Calculated properties

[PET-MAD-S 1.6 (machine-learned potential)] WMoO5 (tungsten molybdenum oxide) (I4mm) (remark: without LO-TO splitting): highest zone-center phonon frequency = 916 cm-1
[SevenNet-0 (machine-learned potential)] Mg5PbS3Se3 (Cm), at 4 GPa: volume = 24.7 Å³/atom
[DFT-PBE] Fe2BiSbO6 (Cm), +1% biaxial strain in the (100) plane: lattice constant a = 5.412 Å, lattice constant b = 5.434 Å, lattice constant c = 10.04 Å, density = 6.091 g/cm³, mean distance to the nearest neighbour = 1.966 Å, shortest distance from Sb to its first shell of neighbours = 2.054 Å
[GW (G₀W₀@PBE)] LaTeCl (P4/nmm), -3.6% uniaxial strain along [110]: calculated smallest direct gap = 1.168 eV
[DFT-PBEsol] Ge3SiO8 (P2/m), +1.6% biaxial strain in the (010) plane: longest distance from O to its first shell of neighbours = 1.968 Å, strain normal to the (010) plane = -0.912 %
[DFT-PBEsol] CsCl-type AlFe, +1% biaxial strain in the (001) plane: net magnetic moment = 0.37 μB/atom
[DFT-PBEsol] SrFe2ZrO6 (Imm2): density of states within about 0.2 eV of the Fermi level = 0.530 states/eV per atom, spin polarisation near the Fermi level = -76.07 %, largest spin moment on one atom = 2.605 μB
[r²SCAN+rVV10] NbSbBr (P3m1), +0.5% biaxial strain in the (0001) plane: density of states within about 0.2 eV of the Fermi level = 0.663 states/eV per atom, mean Fermi velocity = 3.671 10⁵ m/s
[LDA+U] AlVO2Se2 (P-6m2): net magnetic moment = 0.19 μB/atom
[PBE+U] Co2Mn3FeO8 (cobalt manganese iron oxide) (R-3m): volume = 11.1 Å³/atom
[DFT-PBEsol] InBAl2N4 (Pm): hole mass (harmonic mean over directions) = 0.648 m_e
[PET-OMat-S (machine-learned potential)] CuAl3 intermetallic (Pm-3m): elastic Debye temperature = 353.5 K
[DFT-r2SCAN] MnFe2Ni9 (P-3m1), -1.5% biaxial strain in the (0001) plane: density of states within about 0.4 eV of the Fermi level = 0.537 states/eV per atom, spin polarisation near the Fermi level = -45.74 %, largest spin moment on one atom = 3.553 μB
[MACE-MPA-0 (machine-learned potential)] Pb2TiSnO6 (I4mm), -1% biaxial strain in the (001) plane (remark: doubtful: it relaxed to a cell whose proportions differ from the given one's by over 8%): volume = 14.9 Å³/atom
[GFN1-xTB (tight binding)] W2Nb2SSe7 (P3m1): volume = 18.1 Å³/atom
[DFT-PBE] Ag2InNbO5 (silver indium niobium oxide) (P4mm): calculated band gap = 0.00 eV
[DFT-PBE] Ge5SnN8 (Pm), +1% biaxial strain in the (100) plane: mean electron effective mass = 0.19 m_e
[rev-vdW-DF2] Si8C7Ge (P3m1), at 4 GPa: density of states within about 0.4 eV of the Fermi level = 0.109 states/eV per atom
[MACE-MPA-0 (machine-learned potential)] MnZrO3 (manganese zirconium oxide) (R3c) (remark: without LO-TO splitting): highest zone-center phonon frequency = 691 cm-1
[DFT (LDA)] CaAl2S4 (calcium aluminum sulfide) (Fd-3m): hole mass (harmonic mean over directions) = 1.715 m_e
[DFT-PBEsol] MgHgZnS3 (magnesium mercury zinc sulfide) (P3m1): calculated smallest direct gap = 0.868 eV
[rigid-ion Morse (force field)] ScAl3O6 (scandium aluminum oxide) (R3): shear modulus (Hill average) = 111.8 GPa, Young's modulus (Hill average) = 291.7 GPa, elastic constant C11 = 442.0 GPa, elastic constant C12 = 183.1 GPa, elastic constant C13 = 145.0 GPa, elastic constant C33 = 413.8 GPa
[MACE-MPA-0 (machine-learned potential)] Ta2AsP (Imm2), -2% biaxial strain in the (001) plane: volume = 16.2 Å³/atom
[DFT-PBEsol] ScZnAlO4 (scandium zinc aluminum oxide) (R3m), -1% biaxial strain in the (0001) plane: lattice constant a = 3.182 Å, lattice constant c = 25.44 Å, density = 4.495 g/cm³, mean distance to the nearest neighbour = 1.920 Å, shortest distance from O to its first shell of neighbours = 1.837 Å, longest distance from O to its first shell of neighbours = 2.114 Å
[PBE+D3(BJ)] nevskite (BiSe), -4.5% biaxial strain in the (0001) plane: lattice constant a = 4.031 Å, lattice constant c = 23.96 Å, density = 8.509 g/cm³, mean distance to the nearest neighbour = 2.904 Å, shortest distance from Se to its first shell of neighbours = 2.836 Å, longest distance from Se to its first shell of neighbours = 3.058 Å; vs measured: unstrained BiSe (P-3m1): a = 4.15, c = 22.84 Å (X-ray diffraction), density = 7.98 g/cm³
[MACE-MPA-0 (machine-learned potential)] C2SiN4 (Imma) (remark: doubtful: it relaxed to a cell whose proportions differ from the given one's by over 8%): volume = 8.2 Å³/atom
[DFT-PBE] TiCuAl2 (Imm2), +3% uniaxial strain along [010]: density of states within about 0.2 eV of the Fermi level = 0.862 states/eV per atom, mean Fermi velocity = 3.415 10⁵ m/s, energy relative to the unstrained cell = 7.330 meV/atom
[DFT-PBE] Pb6S5Se (P-6m2) (remark: doubtful: it includes the strain energy of another functional's geometry): formation energy = -0.52 eV/atom
[MACE-MPA-0+D3(BJ) (machine-learned potential)] Mg4AlNbO8 (magnesium aluminum niobium oxide) (I-4), +3.38% shear strain between [001] and [100]: energy relative to the unstrained cell = 2.109 meV/atom, shear stress = 1.566 GPa
[vdW-DF-C09] ordered InTe0.5Se0.25S0.25 (P3m1), +0.75% biaxial strain in the (0001) plane: energy relative to the unstrained cell = 0.687 meV/atom, mean in-plane stress, positive in tension = 0.431 GPa
[BLYP] AgInOS (R3m) (remark: without LO-TO splitting): highest zone-center phonon frequency = 307 cm-1
[DFT-r2SCAN] MgInAlO4 (magnesium indium aluminum oxide) (Imma), -2.25% biaxial strain in the (001) plane: lattice constant a = 5.788 Å, lattice constant b = 5.989 Å, lattice constant c = 8.785 Å, density = 5.020 g/cm³, mean distance to the nearest neighbour = 1.967 Å, shortest distance from Al to its first shell of neighbours = 1.927 Å